crystal; symmetry; case; experiment; functional; remark; result
Aurivillius-phase SrBi2Ta2O9 (100); #36; -; SrBi2Ta2O9 (Cmc21): electron affinity = 3.4 eV (film, XPS); G0W0@r²SCAN, with the vacuum from r²SCAN; -; "ionization energy (G0W0) 8.88 eV; electron affinity from one-shot GW 4.70 eV"
orthorhombic ZnInAsTe; #31; start: r²SCAN; -; GW (G0W0@r²SCAN); -; calculated E_g 1.32 eV
orthorhombic HfTi2N4; #63; dilute limit of Ta doping; -; r²SCAN; -; "tantalum heat of solution -4.13 eV; heat of solution of tantalum at its solubility limit -0.73 eV; Ta solute misfit volume ΔV 2.7 Å³"
ilmenite-type ZnSnO3; #148; -; -; r²SCAN+rVV10; -; "mass per unit volume 6.83 g/cm3; energy relative to competing phases 47 meV per atom; E_coh 4.53 eV atom⁻¹"
orthorhombic TiSnO4; #65; spin polarization neglected; -; r²SCAN+U+rVV10; -; mass per unit volume 5.70 g/cm3
orthorhombic BaNb2O6 (120); #55; -; -; RPBE; on (120), next to Nb and O; "E_a(H2(g) dissociative adsorption, RPBE) 0.72 eV; H2 dissociation TS energy (RPBE) 0.72 eV; RPBE dissociative adsorption energy of H2 (adjacent fragments) 0.57 eV"
tetragonal Ca2Ge7O16; #117; -; -; r²SCAN; -; total (electronic + ionic) dielectric constant 9.5
rhombohedral Cu2NiMn3O8; #166; -; -; r²SCAN; -; "mass per unit volume 5.69 g/cm3; energy relative to competing phases -7 meV per atom; E_coh 4.82 eV atom⁻¹"
tetragonal YZr4N4; #87; -; -; r²SCAN; -; "mass per unit volume 6.71 g/cm3; energy relative to competing phases 37 meV per atom; E_coh 6.85 eV atom⁻¹; density of states at the Fermi level 0.33 per eV per atom"
triclinic CaHg7Zn8S16 (2-15); #1; -; -; r²SCAN; -; surface energy 0.31 J m⁻²
chalcopyrite AgGaSe2; I-42d; -; volume = 24.26 Å³/atom (diffraction); r²SCAN+rVV10; -; cell volume per atom 24.5 Å3/atom
triclinic CaGdTh(PO4)3; #1; -; -; r²SCAN; -; "mass per unit volume 5.52 g/cm3; energy relative to competing phases 12 meV per atom; E_coh 6.34 eV atom⁻¹"